In experiments on Li2PdAl (F-43m), the volume is 13.72 Å³/atom (diffraction). We ran PBEsol on Li2PdAl [F-43m] and found that its volume is 13.7 Å³/atom.
In the lab, unstrained CdGa2Se4 (thiogallate, I-4) shows a smallest direct gap of 2.32 eV (300 K, allowed transition, optical). When defect chalcopyrite CdGa2Se4 [I-4] (+1% biaxial strain in the (110) plane) is calculated with PBEsol, the calculated smallest direct gap is 1.292 eV.
Experiment gives unstrained HfO2 (P21/c) a volume of 11.53 Å³/atom (diffraction). When polar orthorhombic HfO2 [Pca21] (-2.4% strain applied along the [010] axis) is calculated with PBEsol, the volume is 10.8 Å³/atom.
We ran SevenNet-l3i5 (machine-learned potential) on orthorhombic Au2Se3 [Fdd2] and found that its volume is 24.7 Å³/atom.
We ran r2SCAN on rhombohedral InGa3AlP5 [R3m] ((0001) biaxial strain, ε_∥ = +2.25%, ε_⊥ = 0) and found that its mean distance to the nearest neighbour is 2.397 Å, its shortest distance from P to its first shell of neighbours is 2.370 Å and its longest distance from P to its first shell of neighbours is 2.569 Å.
When orthorhombic WMo2 [Fmmm] (-1% strain applied along the [001] axis) is calculated with PBEsol, the volume is 15.4 Å³/atom.
When unstrained HfTiO4 (Pbcn) is measured, the density is 7.21 g/cm³. We ran r2SCAN on HfTiO4 [Pmmm] (-2% biaxial strain in the (001) plane) and found that its lattice constant a is 3.036 Å, its lattice constant b is 6.516 Å, its lattice constant c is 6.736 Å, its density is 7.235 g/cm³, its mean distance to the nearest neighbour is 1.975 Å and its shortest distance from Ti to its first shell of neighbours is 1.917 Å.
We ran GW (G0W0@PBE) on monoclinic InGaAlP3 [Cm] and found that its calculated smallest direct gap is 2.230 eV.
We ran PBEsol on Pb3CdSeTe3 [Pmmm] (-2.4% uniaxial strain along [010]) and found that its lattice constant a is 4.422 Å, its lattice constant b is 6.154 Å, its density is 8.293 g/cm³, its mean distance to the nearest neighbour is 3.042 Å, its shortest distance from Pb to its first shell of neighbours is 3.048 Å and its longest distance from Pb to its first shell of neighbours is 3.229 Å.
When monoclinic Ti2SiN4 [Cc] is calculated with PBEsol (remark: doubtful), the hole mass (harmonic mean over directions) is 2.216 m_e.
In the lab, Co (Fm-3m) shows a C44 of 92 GPa (298 K) and a Poisson's ratio of 0.337 (β (fcc), 298 K). In the lab, Co (P63/mmc) shows a plasma energy of 3.97 eV (Drude fit by eye to infrared optical constants), a product of resistivity and mean free path of 12.2 10⁻¹⁶ Ω m² (film, by Fuchs' model, Fuchs-Sondheimer fit of resistivity against thickness) and a longitudinal speed of sound of 5.732 km/s. In the lab, Co (cubic close-packed (fcc), nanocrystalline, Fm-3m) shows an ordered moment of 1.8 μB (film, 21.6 nm, for Co, 300 K, SQUID magnetometry). We ran PBEsol on Co [Fm-3m] and found that its elastic constant C44 is 165.7 GPa, its largest spin moment on one atom is 1.731 μB, its Drude plasma energy (mean over directions) is 7.688 eV, its resistivity times mean free path, ρλ (mean over directions) is 4.459 10⁻¹⁶ Ω m², its Poisson's ratio (Hill average) is 0.286 and its longitudinal speed of sound in a polycrystal is 6.502 km/s.
When AlB2-type ThAl2 is calculated with LDA+SOC, the elastic Debye temperature is 351.6 K.
When hexagonal Hf3Ge3N8 [P-6] is calculated with PBEsol, the hole mass (harmonic mean over directions) is 1.282 m_e.
When Mg2Zn3Se5 [R3m] is calculated with HSE06+D3(BJ)-ATM, the calculated smallest direct gap is 2.714 eV.
We ran PBEsol on Ti2SiGeO8 [Imm2] (-3% biaxial strain in the (001) plane) and found that its calculated band gap is 1.48 eV.
When W2MoSi6 [C2/m] (+0.5% biaxial strain in the (010) plane) is calculated with PBEsol, the volume is 13.4 Å³/atom.